Within LDA, SiC (space group No. 8) is found to have a cell volume per atom of 10.2 Å³ per atom. Measurements on SiC (R3m) find a volume of 10.34 Å³/atom (diffraction).